DFT results

Formula & Symmetry & experiment & Theory & Result \\
\hline
Fe$_{2}$PdPt$_{8}$ & C2/m, monoclinic & - & r²SCAN & site moments (Fe) 3.48 μB; site moments (Pd) 0.24 μB \\
CaFeO3 & Imma & CaFeO3 (Pnma): ordered moment 3.5 μB (for Fe, the larger of two Fe moments, in a spiral model, at 15 K, by neutron diffraction, on a powder) & r2SCAN+U & site moments (Fe) 3.48 μB \\
FeS$_{12}$Ti$_{6}$ & C2/m, monoclinic & - & r²SCAN & site moments (Fe) 3.27 μB \\
Cs$_{2}$Cu$_{3}$F$_{12}$La & R-3m, rhombohedral & - & r²SCAN & site moments (Cu) 0.96 μB \\
MnPd$_{14}$Ti & P4/mmm, tetragonal & - & r²SCAN & site moments (Ti) -0.14 μB; site moments (Mn) 4.16 μB \\
Al$_{2}$RhSc$_{6}$ & P-62m, hexagonal & - & r²SCAN & site moments (Rh) 0.09 μB; site moments (Al) -0.07 μB \\
CoNi3Cu & R3m & - & r²SCAN & site moments (Co) 2.00 μB \\
C$_{36}$H$_{30}$Br$_{2}$MnO$_{2}$P$_{2}$ & P1, triclinic & - & r2SCAN+rVV10 & site moments (Mn) 3.99 μB \\
VNi2Pt5 & Pbam & - & r²SCAN & site moments (V) -1.03 μB; site moments (Ni) 0.71 μB \\
BaSrCeFeO6 & F-43m & - & r2SCAN+U & site moments (Ce) 0.04 μB; site moments (Fe) 3.60 μB \\
Cs2KAmCl6 & Fm-3m & - & r2SCAN+rVV10 & site moments (Am) 5.71 μB \\
Au$_{2}$Br$_{6}$Np & C2/c, monoclinic & - & r2SCAN+rVV10 & site moments (Np) 2.95 μB \\